1. CsCl-type PdAl: r2SCAN ν (Hill average) 0.345, vL (polycrystal) 5.651 km/s, transverse sound velocity vt of the polycrystalline aggregate 2.745 km/s, Debye temperature (elastic) 379.2 K
2. fluorite-type SnO2 in Fm-3m: rev-vdW-DF2 ν (Hill average) 0.373 [experiment: SnO2 (P42/mnm): Poisson's ratio 0.29 (single crystal, Voigt-Reuss-Hill average of ultrasonic elastic constants)]
3. orthorhombic ScTiAu2 in Pmm2, periodic 1/1 multilayer: PBEsol ν (Hill average) 0.382, vL (polycrystal) 3.864 km/s, transverse sound velocity vt of the polycrystalline aggregate 1.689 km/s, Debye temperature (elastic) 218.5 K
4. cubic Y2AgMg in Fm-3m: PET-OMat-S (machine-learned potential) ν (Hill average) 0.307, vL (polycrystal) 3.994 km/s, transverse sound velocity vt of the polycrystalline aggregate 2.108 km/s, Debye temperature (elastic) 237.9 K
5. cubic Ca3MgC in Pm-3m: PET-MAD-S 1.6 (machine-learned potential) ν (Hill average) 0.234, vL (polycrystal) 5.645 km/s, transverse sound velocity vt of the polycrystalline aggregate 3.327 km/s, Debye temperature (elastic) 363.6 K
6. cubic LuVCo4 in F-43m: MACE-MPA-0 (machine-learned potential) ν (Hill average) 0.397, vL (polycrystal) 3.817 km/s, transverse sound velocity vt of the polycrystalline aggregate 1.576 km/s, Debye temperature (elastic) 222.8 K
7. cubic TiPdNiAl in F-43m: MACE-MPA-0 (machine-learned potential) ν (Hill average) 0.410
8. cubic ScAgCuIn in F-43m: PBEsol ν (Hill average) 0.345